trigonal InAl3N4 (indium aluminum nitride) (P3m1, #156)
functional: PBE
calculated band-gap energy: 1.32 eV

trigonal Li-Cd-Ga compound Li6CdGa5 (P3m1, #156)
functional: PBEsol
calculated band-gap energy: 0.00 eV

In2B3Sb5 (Fmm2), at 0.5 GPa
functional: rev-vdW-DF2
calculated band-gap energy: 0.00 eV

TiTaO4 (Cmmm), +0.5% biaxial strain in the (100) plane
functional: PBEsol
d_max from Ti to its first coordination shell: 2.029 Å
ε_⊥ (normal to the (100) plane): -0.177 %

NaTl2MnF6 (I4/mmm)
functional: PBE+U
enthalpy of formation: -2.58 eV per atom

Fe3Si (Pm-3m)
functional: PBEsol
N(E) within ~0.2 eV of E_F: 0.901 states/eV per atom
average v_F: 2.072 10⁵ m/s
spin polarisation in the vicinity of the Fermi level: -50.29 %
modulus of rigidity (Hill average): 64.46 GPa
VRH-averaged elastic modulus E: 175.2 GPa
stiffness matrix element C11: 237.9 GPa
observed: Fe3Si (Fm-3m): shear modulus 88 GPa (experimental value quoted from Rausch and Kayser), Young's modulus 203.07 GPa

hexagonal Sc2GaAlO6 (scandium gallium aluminum oxide) (P-6m2, #187), -0.8% [0001] uniaxial strain
functional: PBEsol
lattice parameter along the a axis: 3.262 Å
c-axis lattice parameter: 11.52 Å
density: 4.421 g/cc
mean nearest-neighbour distance: 1.934 Å
minimum first-shell distance around Ga: 1.884 Å
d_max from Ga to its first coordination shell: 1.954 Å

L12 FePd3 (Pm-3m)
functional: PET-OMat-S (machine-learned potential)
enthalpy of formation: -0.11 eV per atom
observed: formation enthalpy -63.99 kJ/mol (high-temperature direct synthesis calorimetry)

orthorhombic ZnAl2S2Se2 (Cmm2, #35)
functional: SevenNet-0+D3(BJ) (machine-learned potential)
remark: without LO-TO splitting
highest phonon wavenumber at q = 0 (without LO–TO splitting): 410 cm^-1

tetragonal AgAuO (silver gold oxide) (P4/mmm, #123), at 2.5 gigapascals
functional: revPBE+D3(BJ)
atomic volume: 15.5 Å³ per atom

trigonal ZnMgSeTe (P3m1, #156)
functional: r2SCAN
atomic volume: 27.8 Å³ per atom

tetragonal TiNbO4 (titanium niobium oxide) (P-4m2, #115), at 6 gigapascals
functional: PBEsol
total magnetic moment per atom: 0.15 μB per atom

monoclinic In5GaN6 (indium gallium nitride) (Cm, #8), -0.8% [001] uniaxial strain
functional: LDA
total energy per atom referenced to zero strain: 0.493 meV atom⁻¹
σ (uniaxial, tension positive): -1.198 GPa

cubic SbNa3
functional: PBE
atomic volume: 26.8 Å³ per atom
observed: SbNa3 (P63/mmc): volume 29.48 Å³/atom (diffraction)

tetragonal Ba2SnTiO6 (barium tin titanium oxide) (P4mm, #99)
functional: TASK
calculated band-gap energy: 3.20 eV

monoclinic Ge3HfO8 (C2/m, #12)
functional: r2SCAN
mean bond length between the Hf site and its 6 nearest neighbours: 2.048 Å

GeSi2N4 (P21/m), +1.6% uniaxial strain along [010]
functional: GFN1-xTB (tight binding)
calculated band-gap energy: 3.68 eV

monoclinic TaNbO5 (tantalum niobium oxide) (Cm, #8)
functional: PBE
atomic volume: 18.3 Å³ per atom

monoclinic Cd4Mn2Se3Te3 (Pm, #6), (001) in-plane biaxial strain of -1.2%
functional: HSE06
highest spin moment of any atom: 4.504 μ_B

monoclinic Al2S3 (aluminum sulfide) (Cc, #9), (001) in-plane biaxial strain of -4.5%
functional: GW (G0W0 from PBE)
calculated band-gap energy: 4.00 eV
observed: unstrained Al2S3 (P61): band gap 4.1 eV

monoclinic Ge3SnO8 (C2/m, #12)
functional: PBEsol
atomic volume: 10.1 Å³ per atom

tetragonal ScAlO3 (scandium aluminum oxide) (I4/mcm, #140)
functional: PBE
remark: without LO-TO splitting
highest phonon wavenumber at q = 0 (without LO–TO splitting): 885 cm^-1

Eu2RhSi3 (P6/mmm)
functional: PBE+U
total magnetic moment per atom: 0.00 μB per atom

MoSe2 (molybdenum selenide), 2D form, in-plane strain: -2%, biaxial
functional: LDA
remark: without LO-TO splitting
highest phonon wavenumber at q = 0 (without LO–TO splitting): 365 cm^-1